Relaxed structures from a DFT study of Ce on Zn's site in ZnO (P63mc)

They can include metastable forms and reference structures, such as a clean host or a free molecule. Learned potentials proposed many of the starting structures, and made any amorphous part.

A periodic cell (CeO36Zn35, net moment 2 μB), relaxed in HSE06 with forces of up to 0.12 eV/Å left:
72
Lattice="9.7064 0 0 4.8532 8.406 0 0 0 10.4233" pbc="T T T"
Zn 3.321 1.868 0.022
Zn 6.402 1.871 0.024
Zn 8.056 4.734 0.025
Zn 11.366 4.734 0.024
Zn 6.52 7.401 0.022
Zn 12.908 7.406 0.023
O 3.221 1.864 1.99
O 6.493 1.863 1.992
O 4.859 4.672 1.961
O 8.107 4.662 1.993
O 11.316 4.661 1.992
O 6.471 7.494 1.99
O 9.711 7.474 1.964
O 12.951 7.493 1.99
O 9.71 1.871 2.197
Zn 4.856 0.927 2.604
Zn 3.246 3.741 2.605
Zn 6.468 3.741 2.607
Zn 4.857 6.531 2.606
Zn 8.099 6.545 2.606
Zn 11.322 6.544 2.606
Zn 1.659 0.915 2.729
Zn 8.055 0.914 2.73
Zn 9.711 3.782 2.728
O 4.859 0.929 4.57
O 3.251 3.744 4.573
O 6.467 3.744 4.574
O 4.859 6.529 4.573
O 8.1 6.543 4.572
O 11.324 6.544 4.572
O 1.624 0.935 4.685
O 8.094 0.935 4.686
O 9.712 3.738 4.685
Zn 3.271 1.89 5.205
Zn 6.449 1.889 5.206
Zn 4.859 4.673 5.226
Zn 8.065 4.688 5.207
Zn 11.361 4.688 5.207
Zn 6.475 7.44 5.206
Zn 12.95 7.44 5.207
Zn 9.713 7.475 5.21
Zn 9.713 1.871 5.3
O 3.27 1.89 7.171
O 6.448 1.89 7.173
O 4.857 4.67 7.203
O 8.062 4.682 7.175
O 11.36 4.682 7.174
O 6.472 7.435 7.173
O 12.951 7.437 7.174
O 9.711 7.472 7.184
O 9.714 1.865 7.352
Zn 1.704 0.887 7.715
Zn 8.015 0.889 7.716
Zn 9.71 3.823 7.72
Zn 4.858 0.928 7.81
Zn 3.245 3.739 7.824
Zn 6.468 3.739 7.824
Zn 4.857 6.531 7.825
Zn 8.099 6.539 7.809
Zn 11.323 6.54 7.81
O 1.833 0.813 9.705
O 7.893 0.82 9.709
O 9.711 3.962 9.711
O 4.862 0.92 9.781
O 3.225 3.727 9.811
O 6.49 3.729 9.811
O 8.11 6.541 9.779
O 11.317 6.543 9.78
O 4.859 6.558 9.812
Ce 9.714 1.86 10.362
Zn 4.857 4.672 10.413
Zn 9.713 7.472 10.413

A periodic cell (CeO36Zn35), relaxed in DD-RSH-CAM:
72
Lattice="9.7064 0 0 4.8532 8.406 0 0 0 10.4233" pbc="T T T"
Zn 3.318 1.865 0.013
Zn 6.401 1.865 0.014
Zn 8.054 4.74 0.019
Zn 11.37 4.737 0.019
Zn 6.52 7.399 0.016
Zn 12.908 7.402 0.018
O 3.22 1.862 1.985
O 6.494 1.862 1.986
O 4.858 4.671 1.963
O 8.107 4.664 1.99
O 11.316 4.663 1.991
O 6.471 7.496 1.987
O 9.711 7.474 1.967
O 12.95 7.495 1.989
O 9.708 1.88 2.213
Zn 4.856 0.929 2.602
Zn 3.245 3.74 2.602
Zn 6.47 3.74 2.603
Zn 4.857 6.532 2.602
Zn 8.097 6.546 2.606
Zn 11.323 6.545 2.606
Zn 1.661 0.914 2.734
Zn 8.05 0.913 2.735
Zn 9.71 3.795 2.738
O 4.859 0.931 4.569
O 3.248 3.743 4.572
O 6.469 3.742 4.573
O 4.858 6.53 4.572
O 8.098 6.542 4.572
O 11.326 6.542 4.573
O 1.625 0.934 4.689
O 8.091 0.934 4.689
O 9.712 3.742 4.692
Zn 3.271 1.889 5.206
Zn 6.448 1.889 5.209
Zn 4.859 4.672 5.218
Zn 8.064 4.688 5.213
Zn 11.361 4.688 5.213
Zn 6.474 7.439 5.207
Zn 12.95 7.439 5.209
Zn 9.713 7.474 5.203
Zn 9.712 1.872 5.29
O 3.269 1.888 7.173
O 6.449 1.887 7.176
O 4.859 4.669 7.2
O 8.065 4.682 7.18
O 11.357 4.682 7.18
O 6.473 7.436 7.174
O 12.95 7.438 7.176
O 9.712 7.472 7.179
O 9.713 1.866 7.342
Zn 1.697 0.89 7.71
Zn 8.021 0.892 7.715
Zn 9.71 3.816 7.726
Zn 4.858 0.927 7.805
Zn 3.247 3.739 7.822
Zn 6.469 3.739 7.823
Zn 4.858 6.53 7.822
Zn 8.1 6.54 7.805
Zn 11.323 6.54 7.806
O 1.819 0.815 9.703
O 7.904 0.819 9.709
O 9.712 3.956 9.724
O 4.86 0.918 9.779
O 3.228 3.727 9.811
O 6.491 3.727 9.813
O 8.111 6.545 9.778
O 11.316 6.544 9.78
O 4.859 6.553 9.812
Ce 9.72 1.86 10.386
Zn 4.859 4.669 10.415
Zn 9.713 7.472 10.415
